First-principles data

We ran HSE06 on orthorhombic I1 Lu1 Se1 in Pmmn and found that its calculated bandgap energy is 3.11 eV.

When GeCl4 in P21/c is calculated with HSEsol, the calculated bandgap energy is 5.85 eV.

We ran HSE06 on orthorhombic Br1 Cl1 Ge2 H6 in Pmc21 and found that its calculated bandgap energy is 5.51 eV.

We ran HSE06 on tetragonal C1 Cs1 O1 in I4/mmm and found that its calculated bandgap energy is 3.66 eV.

We ran HSE06 on rhombohedral C2 K2 Mg1 O6 in R-3m and found that its calculated bandgap energy is 6.24 eV.

We ran r2SCAN+U on double perovskite Ca2FeWO6 in P21/c and found that its calculated bandgap energy is 1.22 eV.

When tetragonal Cs2 O7 Sr1 Ta2 in I4/mmm is calculated with HSE06, the calculated bandgap energy is 3.57 eV.

When BaRu2S2 in I4/mmm is calculated with r2SCAN, the calculated bandgap energy is 0.00 eV.

When CsPbBiBr6 in P-1 is calculated with r2SCAN+rVV10, the calculated bandgap energy is 3.04 eV.

When Eu2O2S in P-3m1 is calculated with r2SCAN, the calculated bandgap energy is 0.00 eV.

We ran r2SCANh on trigonal As1 Hf2 N1 O1 in P3m1 and found that its calculated bandgap energy is 0.38 eV.

When Na1 S2 Sb1 (monoclinic, C2/c) is measured, the band gap is 1.73 eV (powder, 300 K, UV-Vis diffuse reflectance). When monoclinic Na1 S2 Sb1 in Cc is calculated with rev-vdW-DF2, the calculated bandgap energy is 0.93 eV.

We ran HSE06 on monoclinic In1 La1 O5 Si1 in C2/c and found that its calculated bandgap energy is 5.40 eV.

When Nb2FeP3 in R-3c is calculated with PBE, the calculated bandgap energy is 0.00 eV.

We ran HSE06 on monoclinic Cs5 Ga3 S10 Sc2 in C2/c and found that its calculated bandgap energy is 3.98 eV.

We ran GW (G0W0 from r2SCAN) on rhombohedral As1 F6 K1 in R-3 and found that its calculated bandgap energy is 11.19 eV.